crystal  symmetry  system  theory  result  experiment
ZrMoN  P4/nmm  -  r2SCAN, harmonic  lowest optical phonon at Γ (negative if imaginary) by r2SCAN 138 cm⁻¹; highest phonon at Γ without the LO shift by r2SCAN 554 cm⁻¹; lowest phonon among the waves that double the cell (negative if imaginary) by r2SCAN 77 cm⁻¹; most imaginary phonon (negative, or 0 if there is none) by r2SCAN 0 cm⁻¹; top of the phonon spectrum by r2SCAN 560 cm⁻¹; mean phonon frequency by r2SCAN 297 cm⁻¹  -
monoclinic Cu2GeS3  -  -  hybrid DFT (HSE06)  theoretical band gap 1.23 eV  band gap 1.65 eV (powder, 295 K, quantum-efficiency edge)
1T-VSe2  P-3m1  (0001) surface  DFT (r2SCAN)  surface energy 0.05 J/m2  -
K2SnTe3  Cmce  -  derived from HSE06, and from the study of doping limits (r2SCAN, against HSE06's band edges)  span between the two doping limits 1.37 eV  -
GdCd5  Cmmm  -  DFT (r2SCAN)  mean energy of a set of vacancies 0.72 eV  -
Ga8SbAs7  F-43m  (110) surface plane  DFT (r2SCAN)  adsorption energy of whole CH4 in r2SCAN -0.09 eV  -
Li15Ba2Al2  R-3m  -  r2SCAN+rVV10  largest atomic moment 0.17 μB; magnetisation 0.00 T; size of the spin polarisation at Fermi level 0.00 %; lead of parallel spins over the best other order -13 meV per magnetic atom  -
Mn5Fe2  C2/m  (31-1) surface plane, slab: large  DFT (r2SCAN)  adsorption energy of C by r2SCAN 1.25 eV; adsorption energy of O by r2SCAN -1.66 eV; adsorption energy of C less that of O by r2SCAN 2.90 eV  -